Simulation summary

Cu2SiO3 (Cmc2_1)
functional: DFT (PBEsol)
harmonic average of the effective mass of holes over crystal directions: 1.759 mₑ
G_H: 18.53 GPa
Young's modulus (Voigt–Reuss–Hill average): 50.86 GPa
Hill-averaged Poisson ratio: 0.372
longitudinal wave velocity of the polycrystalline aggregate: 4.369 km/s

MgBe2N2 (P-3m1), at 3 GPa
functional: GW (G0W0 from PBEsol)
calculated minimum direct energy gap: 7.014 eV

Pt (Fm-3m)
functional: DFT (PBE)
DOS within ~0.4 eV of E_F: 1.559 states/eV per atom

galena (lead(II) sulfide), biaxially strained by +3.6% in the (001) plane
functional: DFT (r2SCAN)
mass density: 7.005 g/cm³
mean NN distance: 2.961 Å
minimum first-shell coordination distance d_min of S: 2.961 Å
longest S bond length in the first coordination shell: 3.095 Å
lattice strain perpendicular to the (001) planes: -0.896 %
experiment: unstrained PbS (Fm-3m): density 7.61 g/cm³ (298 K)

hcp La (P63/mmc), -0.75% biaxial strain in the (10-10) plane
functional: DFT (r2SCAN)
DOS within ~0.2 eV of E_F: 1.751 states/eV per atom
Drude plasma energy ħω_p averaged over directions: 4.937 eV
⟨ρλ⟩ (orientational average): 9.431 10⁻¹⁶ Ω m²
ΔE vs. the undeformed cell: 0.606 meV atom⁻¹
average in-plane stress (tensile positive): -0.379 GPa

calcite calcium carbonate, under 20 GPa pressure
functional: HSE06@PBE
calculated minimum direct energy gap: 7.489 eV

CuAu3 (Pm-3m), on the lattice of LiAu3
functional: PET-OMAD-S (machine-learned potential)
longitudinal wave velocity of the polycrystalline aggregate: 3.345 km/s
polycrystalline shear wave velocity: 1.377 km/s
elastic Debye temperature θ_D: 184.9 K

AgAlO2 (silver aluminum oxide) (P6_3/mmc)
functional: HSE03
calculated electronic band gap: 2.67 eV
experiment: AgAlO2 (Pna21): band gap 2.83 eV

Mo3W (Fm-3m)
functional: PET-OMAD-S (machine-learned potential)
polycrystalline shear wave velocity: 2.798 km/s
elastic Debye temperature θ_D: 375.5 K

AlH3 (alane) (R-3c), under 20 GPa pressure
functional: DFT (PBEsol)
elastic Debye temperature θ_D: 1127 K

GaAlN2 (P3m1), biaxially strained by -1% in the (11-20) plane
functional: DFT (PBEsol)
average electron effective mass: 0.24 mₑ

Al2BP3 (I-4m2), uniaxial strain ∥ [100]: -0.5%
functional: hybrid DFT (HSE06)
calculated electronic band gap: 1.56 eV

ScAlN2 (R-3m)
functional: LDA (VWN)
calculated minimum direct energy gap: 2.459 eV

cubic zinc telluride, biaxially strained by -0.5% in the (001) plane
functional: LAK
cell volume per atom: 29.9 A^3/atom
experiment: unstrained ZnTe (F-43m): volume 28.22 Å³/atom (diffraction)

rocksalt calcium sulphide (Fm-3m)
functional: DFT (PBEsol)
average electron effective mass: 0.40 mₑ

Hg2SeS (P-4m2)
functional: PET-OMAD-S (machine-learned potential)
cell volume per atom: 27.0 A^3/atom